At the r²SCAN level, half-Heusler TiNiSb shows a volume of 17 Å³/atom. Experimentally, it has a volume of 16.87 Å³/atom (diffraction).

At the AM05 level, downeyite (selenium(IV) oxide) shows a volume of 16 Å³/atom. Experimentally, it has a volume of 14.58 Å³/atom (139 K, diffraction).

At the optB88-vdW level, cubic triniobium tin shows a volume of 19 Å³/atom. Experimentally, Nb3Sn (Pm-3n) has a volume of 18.49 Å³/atom (diffraction).

According to HSE06+D3, BaAg2SnS4 (space group I222) has a theoretical band gap of 1.3 eV. As measured, BaAg2SnS4 (I222) has a band gap of 1.88 eV (orthorhombic, single crystal).

At the MS2 level, rutile SnO2 (space group P42/mnm) (remark: without LO-TO splitting) shows a highest zone-center phonon of 726 cm-1. When it is measured, the highest zone-centre phonon is 776 cm⁻¹ (rutile, single crystal, B2g, Raman).

At the HSE level, wurtzite BeO (space group P63mc) (remark: without LO-TO splitting) shows a highest zone-center phonon of 898 cm-1. Measurements on BeO (P63mc) find a highest zone-centre phonon of 1097 cm⁻¹ (bromellite, Raman).

At the vdW-DF3-opt2 level, C-type yttria shows a longitudinal speed of sound of 6.79 km/s, a transverse speed of sound of 3.59 km/s and a Debye temperature of 485 K. In the lab, it shows a longitudinal speed of sound of 6.66 km/s (cubic, polycrystal, 298 K, resonance), a transverse speed of sound of 3.712 km/s (polycrystal, 99.7% dense, ultrasonic) and a Debye temperature of 465 K (cubic, single crystal).

At the vdW-DF3-opt2 level, C15 HfV<sub>2</sub> (space group Fd-3m, cubic) shows a magnetic moment of 0.0 μB/atom.